Computed values

PBE predicts that AgAl2Ti [I-4m2, No. 119] has a volume of 16.5 Å³ per atom.
PBE+D3(BJ) predicts that ordered Na0.25Li0.75Br [Pm-3m, No. 221] has a volume of 21.5 Å³ per atom.
In the lab, unstrained C (Fd-3m) shows a volume of 5.67 Å³/atom (313 K, diffraction). PBE gives diamond (C) (ε_biax = +0.8% in the (001) plane) a volume of 5.8 Å³ per atom.
Experiment gives unstrained Mg2Si (Fm-3m) a volume of 21.34 Å³/atom (diffraction). PBE predicts that Mg2Si [Fm-3m] (-2.4% uniaxial strain along [111]) has a volume of 21.3 Å³ per atom.
Stillinger-Weber (force field) gives ordered ZnS0.5Te0.5 [P3m1, No. 156] (ε_biax = +2% in the (0001) plane) a volume of 24.8 Å³ per atom.
As measured, Al2Se4Zn (I-4) has a volume of 23.58 Å³/atom (diffraction). PET-OMAD-S (machine-learned potential) predicts that defect chalcopyrite Al2Se4Zn has a volume of 23.5 Å³ per atom.
AM05 predicts that COTi2 [R-3m, No. 166] has a volume of 9.8 Å³ per atom.
Measurements on SeY (Fm-3m) find a volume of 23.76 Å³/atom (diffraction). r2SCAN+rVV10 gives rock salt SeY a volume of 23.7 Å³ per atom.
Experiment gives TcTi (Pm-3m) a volume of 15.04 Å³/atom (diffraction). PBEsol gives TcTi [Pm-3m, No. 221] a volume of 14.4 Å³ per atom.
Experimentally, YB2 (P6/mmm) has a volume of 11.98 Å³/atom (diffraction). LDA predicts that AlB2-type YB2 [P6/mmm] has a volume of 11.5 Å³ per atom.
In experiments on K (Im-3m), the volume is 72.23 Å³/atom (78 K, diffraction). vdW-DF2 gives fcc K a volume of 63.5 Å³ per atom.
PBE predicts that C3TaTi2 [P-3m1, No. 164] has a volume of 10.6 Å³ per atom.
PBE predicts that HfSiC2 [P3m1] (+3% uniaxial strain along [1-100]) has a volume of 13.4 Å³ per atom.
When AsFeS (P21/c) is measured, the volume is 14.62 Å³/atom (diffraction). PBEsol gives AsFeS [P21/c, No. 14] a volume of 13.9 Å³ per atom.
In experiments on O2Ru (P42/mnm), the volume is 10.46 Å³/atom (diffraction). LDA gives rutile O2Ru a volume of 10.1 Å³ per atom.
LDA gives AlAs3B2 [I-4m2, No. 119] a volume of 16.1 Å³ per atom.
LDA gives GaAlBAs3 [P3m1] (+3% biaxial strain in the (11-20) plane) a volume of 20.4 Å³ per atom.
LDA gives half-Heusler GeInLi [F-43m, No. 216] a volume of 19.9 Å³ per atom.
PBEsol predicts that D022 Al3Ti (+1% uniaxial deformation along [110]) has a volume of 15.7 Å³ per atom.
PBEsol predicts that B2NiW2 [Immm, No. 71] has a volume of 10.2 Å³ per atom.
Experimentally, unstrained TaB2 (P6/mmm) has a volume of 8.90 Å³/atom (diffraction). PBE predicts that AlB2-type TaB2 [P6/mmm] (-1.2% uniaxial strain along [11-20]) has a volume of 9.2 Å³ per atom.
Experiment gives PdS (P42/m) a volume of 17.07 Å³/atom (diffraction). PET-OMat-S (machine-learned potential) predicts that PdS [P63/mmc] has a volume of 16.4 Å³ per atom.
PET-OMAD-S (machine-learned potential) gives Al2RhRu [P4/mmm, No. 123] ((2,2) superlattice) a volume of 13.1 Å³ per atom.
PBEsol predicts that ordered InP0.5Sb0.5 [P-4m2, No. 115] has a volume of 29.8 Å³ per atom.
PET-OMAD-S (machine-learned potential) gives Al3Cu [Pm-3m, No. 221] a volume of 14.7 Å³ per atom.
In experiments on unstrained NNb (P63/mmc), the volume is 10.55 Å³/atom (diffraction). PBE predicts that delta′-NNb [P63/mmc, No. 194] (ε_biax = +2% in the (0001) plane) has a volume of 11.3 Å³ per atom.
Experimentally, CSi (F-43m) has a volume of 10.35 Å³/atom (diffraction). PET-MAD-S 1.6+D3(BJ) (machine-learned potential) predicts that β-CSi has a volume of 10.2 Å³ per atom.
PBE gives CMgN2 [R-3m, No. 166] (ε_biax = +1.2% in the (0001) plane) a volume of 11.6 Å³ per atom.
In experiments on Ga2Pt (Fm-3m), the volume is 17.21 Å³/atom (diffraction). PBE predicts that CaF2-type Ga2Pt has a volume of 18.1 Å³ per atom.
As measured, unstrained Al (Fm-3m) has a volume of 16.41 Å³/atom (diffraction). revPBE predicts that fcc Al (+1% uniaxial deformation along [110]) has a volume of 16.4 Å³ per atom.
PBEsol predicts that ordered Ta0.5Nb0.5Mo [P2/m, No. 10] has a volume of 16.3 Å³ per atom.
Experiment gives KLaS2 (R-3m) at ambient pressure a volume of 28.79 Å³/atom (300 K, diffraction). PET-OMat-S (machine-learned potential) predicts that KLaS2 [R-3m, No. 166] (P = 3 GPa) has a volume of 27.4 Å³ per atom.